Simulation summary

Formula & Space group & Case & Method & Remark & Result & experimental value \\
\hline
orthorhombic Ir$_{3}$Zr$_{2}$Si$_{4}$ & Cmce & - & GGA-PBEsol & - & formation energy -1.00 eV/atom & - \\
monoclinic SnTi$_{9}$O$_{20}$ & C2/m & Ru$_{\mathrm{Ti}}$ defect & r2SCAN, against HSE06's band edges & - & donor energy level below the bottom of the conduction band 1.78 eV; acceptor ionisation energy (E$_{A}$ − E$_{V}$) 2.26 eV; deepest defect level measured from the nearest band edge 1.66 eV & - \\
Th3Ni3Sn4 & I-43d & (110) surface & r²SCAN & - & non-dissociative H$_{2}$S adsorption energy with the r2SCAN functional -0.82 eV & - \\
Mg3BN3 & P63/mmc & - & evGW0 & - & theoretical band gap 3.51 eV & - \\
tetragonal Ba$_{24}$Sn$_{7}$O$_{40}$C & I$\bar{4}$m2 & - & HSE & - & theoretical band gap 3.15 eV & - \\
tetragonal Al$_{2}$Pd$_{5}$Th & I4/mmm & - & r²SCAN & - & net magnetic moment μ 0.00 Bohr magnetons per atom & - \\
rhombohedral Al$_{3}$AgLu$_{2}$ & R$\bar{3}$m & - & r²SCAN & - & mean atomic volume 19.3 Å³/atom & - \\
orthorhombic ZrBi$_{2}$O$_{5}$ & Pnma & Zn$_{\mathrm{i}}$ defect & the study of a defect (r2SCAN, against HSE06's band edges) & - & mid-gap defect formation energy in the most favourable chemical-potential limit 1.54 eV; formation energy of the interstitial with the Fermi level at midgap, referenced to the pure element 0.40 eV & - \\
rhombohedral TiCrN$_{2}$(10$\bar{1}$4) slab & R$\bar{3}$m & - & r²SCAN & on (10−14), next to Cr & E$_{a}$(H$_{2}$* dissociation, r2SCAN) 1.26 eV; dissociative adsorption barrier of gas-phase H$_{2}$ (r2SCAN) 1.125 eV; energy of dissociatively adsorbed H$_{2}$ with adjacent fragments, using the r²SCAN functional 0.16 eV; TS energy for H$_{2}$ bond scission calculated with the r2SCAN meta-GGA 1.12 eV & - \\
Ni4Pb3Sn & Pmmn & (112) surface, no spin & r²SCAN & - & surface energy 0.92 J/m2 & - \\
tetragonal Fe$_{4}$Si & I4/m & - & r²SCAN & - & max. atomic moment 2.62 μB; saturation magnetization 2.01 T; modulus of the electron spin polarization P(E$_{F}$) 26 %; min(E$_{non}$-FM) − E$_{FM}$ 154 meV per magnetic atom & - \\
monoclinic TiSc$_{2}$O$_{5}$ & C2/m & - & r2SCAN+rVV10 & - & D$_{calc}$ 3.62 g cm⁻³; atomization energy per atom 7.13 eV/atom & - \\
delafossite copper scandium oxide & R$\bar{3}$m & - & HSE & - & theoretical minimum direct energy gap 3.68 eV; D$_{calc}$ 4.56 g cm⁻³; energy relative to competing phases -13 meV atom⁻¹ & optical gap = 3.88 eV (3-layer polytype, powder, UV-vis absorption spectra) \\
tetragonal copper(I) azide & I4$_{1}$/amd & - & HSE06 with spin-orbit coupling where it matters, averaged at 300 K, over all directions & - & HSE06 mean hole effective mass m$_{h}$* 0.79 m_e & - \\
Rb$_{2}$LiPO$_{4}$ & Cmc2$_{1}$ & interstitial H & derived from the study of a defect (r2SCAN, against HSE06's band edges), and from the study of self-trapping (r2SCAN, with the carrier's self-interaction removed) & - & energy to replace an electron hole with H⁺ -0.31 eV & - \\
orthorhombic HgMg$_{2}$S$_{3}$ & Cmc2$_{1}$ & - & r2SCAN+rVV10 & - & mean atomic volume 23.4 Å³/atom & - \\